gold
functional: r²SCAN
average DOS within approximately ±0.2 eV of the Fermi level: 0.271 states/eV per atom
average electron speed at the Fermi level: 14.21 10⁵ m/s
G_VRH: 17.89 GPa
E_Hill: 51.67 GPa
single-crystal elastic constant C11: 168.3 GPa
single-crystal elastic constant C12: 147.2 GPa
measured: shear modulus 28.2 GPa (polycrystal), Young's modulus 80 GPa (fcc, 293 K), C11 186 GPa (fcc), C12 163.1 GPa (fcc, 300 K)

2H-copper indium oxide [P63/mmc], -0.8% biaxial strain in the (11-20) plane
functional: PET-MAD-S 1.6+D3(BJ) (machine-learned potential)
total energy per atom referenced to zero strain: 1.459 meV/atom
average in-plane stress (σ_xx + σ_yy)/2 (tensile > 0): -2.192 GPa

In2Ga4ScAlO12 [P1]
functional: HSEsol
calculated direct band gap: 3.800 eV

Ge2SiN4 [I-42d], -3.6% biaxial strain in the (001) plane
functional: PBEsol
lattice strain Δd/d_0 of the (001) planes: 4.249 %

CoMnBa2O6 [P4/mmm]
functional: MACE-MPA-0 (machine-learned potential)
remark: without LO-TO splitting
top zone-centre optical mode: 455 cm^-1

ordered CdS0.6Se0.4 [R3m], at 4 GPa
functional: PBEsol
m_h* (harmonic average over directions): 0.229 m0

VW3S8 [Pmm2]
functional: PBE
average DOS within approximately ±0.4 eV of the Fermi level: 0.234 states/eV per atom

B20 ruthenium monosilicide
functional: PBEsol
calculated band-gap energy: 0.22 eV
measured: band gap 0.26 eV (electrical transport)

ordered Cd0.2Zn0.8Se0.2Te0.8 [R-3m]
functional: MACE-MPA-0 (machine-learned potential)
remark: without LO-TO splitting
top zone-centre optical mode: 132 cm^-1

alpha-lithium metaaluminate
functional: HSE06+D3(BJ)
calculated band-gap energy: 8.02 eV

aluminium nitride [P-6m2]
functional: LDA
G_VRH: 50.98 GPa
E_Hill: 132.8 GPa
single-crystal elastic constant C11: 406.0 GPa
single-crystal elastic constant C12: 295.0 GPa
single-crystal elastic constant C13: 37.83 GPa
measured: AlN (P63mc): shear modulus 131 GPa (ceramic, average over several tests, plate impact tests), Young's modulus 320 GPa (ceramic)

GeSi5N8 [Pm], -1.5% uniaxial strain along [001]
functional: PBE
maximum distance from Ge to its first-shell neighbors: 1.845 Å
avg. transverse strain ε_T: 0.418 %

ordered Sn0.5Ge0.5S1.75Se0.25 [P3m1], at 4 GPa
functional: PET-OMAD-S+D3(BJ) (machine-learned potential)
mean atomic volume: 18.4 Å^3/atom

ordered K0.6Na0.4Cl [Immm], +1% uniaxial strain along [010]
functional: PBEsol
mean atomic volume: 27.0 Å^3/atom

ScLuSi2O7 [C2], -1.5% biaxial strain in the (001) plane
functional: MACE-MPA-0 (machine-learned potential)
mean atomic volume: 12.1 Å^3/atom

LuNaSSe [I41md], +1% uniaxial strain along [110]
functional: PBE
m_h* (harmonic average over directions): 0.529 m0
total energy per atom referenced to zero strain: 0.595 meV/atom
σ_uniaxial (tensile > 0): 0.826 GPa

Al2Ni [P-3m1], -2.4% uniaxial strain along [0001], other dimensions held
functional: rev-vdW-DF2
remark: without LO-TO splitting
top zone-centre optical mode: 376 cm^-1

V2NbHfO8 [C2/m], +1.2% biaxial strain in the (100) plane
functional: PBE
remark: doubtful
average DOS within approximately ±0.4 eV of the Fermi level: 0.500 states/eV per atom
spin polarisation in the vicinity of the Fermi level: 98.71 %

W2SnMoSe4Te4 [Cm], +2% biaxial strain in the (100) plane
functional: rev-vdW-DF2
length of lattice vector a: 28.00 Å
lattice parameter b: 3.550 Å
cell parameter along the c axis: 6.200 Å
volumetric mass density: 7.688 g cm⁻³
average nearest-neighbour interatomic distance: 2.664 Å
shortest center-to-vertex distance in the Mo coordination polyhedron: 2.591 Å

Fe5Mn [P2/m], +1% biaxial strain in the (010) plane
functional: PET-OMat-S (machine-learned potential)
total energy per atom referenced to zero strain: 2.094 meV/atom
average in-plane stress (σ_xx + σ_yy)/2 (tensile > 0): 2.909 GPa

aluminium antimonide
functional: r²SCAN
length of lattice vector a: 6.171 Å
volumetric mass density: 4.204 g cm⁻³
average nearest-neighbour interatomic distance: 2.672 Å
shortest center-to-vertex distance in the Sb coordination polyhedron: 2.672 Å
maximum distance from Sb to its first-shell neighbors: 2.672 Å
measured: a = 6.14 Å (300 K), density 4.18 g/cm³ (solid at its melting point)

ScSr2AsO6 [P4/mmm]
functional: PBEsol
formation energy from the elements: -2.60 eV atom⁻¹

ordered Ni3Ga0.5Al0.5 [P4/mmm], -3% biaxial strain in the (001) plane
functional: PBEsol
length of lattice vector a: 3.417 Å
cell parameter along the c axis: 7.315 Å
volumetric mass density: 8.725 g cm⁻³
average nearest-neighbour interatomic distance: 2.416 Å
shortest center-to-vertex distance in the Ga coordination polyhedron: 2.416 Å
maximum distance from Ga to its first-shell neighbors: 2.509 Å

IrTi3Si4 [Pm], -1.6% biaxial strain in the (001) plane
functional: r²SCAN
mean atomic volume: 14.2 Å^3/atom

Cr2Li6O7 [P21/c]
functional: PBE+U
length of lattice vector a: 5.037 Å
lattice parameter b: 5.781 Å
cell parameter along the c axis: 9.777 Å
angle β between the conventional lattice vectors a and c: 110.5 °

21R-SiC [R3m]
functional: r²SCAN
relative total energy (P63mc phase taken as zero): -0.72 meV/atom

ordered Sn0.25Si0.25Ge0.5 [P3m1]
functional: PBEsol
length of lattice vector a: 4.116 Å
cell parameter along the c axis: 6.794 Å
volumetric mass density: 4.864 g cm⁻³
average nearest-neighbour interatomic distance: 2.475 Å

ordered Mg0.5Zn0.5Sn0.5Ge0.5O3 [R3], at 2 GPa
functional: RPBE
electron effective mass: 0.27 m0

ordered InGa0.5Al0.5O3 [P-6m2]
functional: HSE06@PBE
calculated direct band gap: 3.492 eV

FeCrBr6, freestanding sheet, +0.8% biaxial strain in its plane
functional: PBE
remark: not the ground state
electron affinity (EA): 6.10 eV

rock-salt GeSe [Fm-3m], at 3 GPa
functional: PBE
mean atomic volume: 21.6 Å^3/atom
measured: GeSe (Pnma) at ambient pressure: volume 22.57 Å³/atom (diffraction)

VTi2WSi4 [Pmm2]
functional: PBE
mean atomic volume: 14.5 Å^3/atom